Computed values

Ir₃CuAl₃ (R3m, no. 160); SevenNet-0 (machine-learned potential); bulk modulus B_0: 198 GPa
LaSO (Cmce, no. 64), -2.4% equibiaxial strain in (010); PBEsol+D3(BJ); electron effective mass m*: 0.61 m₀
TiMo2S8 (P-3m1), at 3 GPa; r²SCAN+D3(BJ) (remark: doubtful: the cell's symmetry or starting geometry may have kept it from a lower structure); volume strain ε_V: -17.57 %
Sc₄HfCd₅ (P4/mmm, no. 123); TM; average volume per atom: 21 Å³/atom
anti-K2NiF4-type Ca₄As₂O, -1.5% equibiaxial strain in (100); GGA-PBEsol; electron effective mass m*: 0.25 m₀
C₂₄H₁₆ (P2₁, no. 4), at a pressure of 4 GPa; TASK; calculated lowest direct band-gap energy E_dir: 0.871 eV [observed: C24H16 (P21): optical gap 2.21 eV (film, UV-vis absorption onset)]
Co₇In (Fm3̄m, no. 225), at a pressure of 7.5 GPa; r²SCAN; total magnetic moment per atom: 1.4 Bohr magnetons per atom
Cr₄ZnGa (P4/nmm, no. 129); r²SCAN (remark: not the ground state; doubtful: the cells may be in different spin or electronic states, so their differences needn't come from the stated change); mass density: 7.378 g/cc; average nearest-neighbor distance: 2.497 Å; unit-cell edge length a: 3.001 Å; unit cell dimension c: 17.14 Å; average distance from the Zn site to its 14 nearest neighbors: 2.754 Å
SrPdFeAs₂ (F222, no. 22); PET-OMat-S (machine-learned potential); formation enthalpy: -0.6 eV atom⁻¹
La₂FeRhGe₄ (Amm2, no. 38); TM (remark: doubtful: the average over energy may be far from the value at the Fermi level itself, and can even change the other way); density of states N(E) averaged over approximately E_F ± 0.2 eV: 0.444 states/eV per atom
Na₂AgTl₃S₆ (C2/m, no. 12); HSE; unit-cell edge length a: 6.815 Å; lattice parameter b: 11.57 Å; unit cell dimension c: 6.967 Å; mass density: 6.113 g/cc; average nearest-neighbor distance: 2.693 Å; interaxial angle β in the conventional cell: 108.4 degrees
Co₃Ga (Pm3̄m, no. 221), +2% equibiaxial strain in (001); OFR2; average volume per atom: 11 Å³/atom
ordered LiAl₀.₂₅Ga₀.₇₅O₂ (P1, no. 1); GGA-PBEsol; electron effective mass m*: 0.42 m₀
Pb₄H₈N₂S₂ (C2/c, no. 15); HSE; calculated band gap: 2.5 eV
fcc NpH₂, +0.8% equibiaxial strain in (001); r²SCAN (remark: not the ground state); average volume per atom: 12 Å³/atom
KMnBr6 (R-3); PET-OMat-S (machine-learned potential); stiffness matrix element C11: 9.96 GPa; stiffness matrix element C12: 7.46 GPa; stiffness matrix element C13: 8.06 GPa; stiffness matrix element C33: 20.62 GPa; stiffness matrix element C44: -3.27 GPa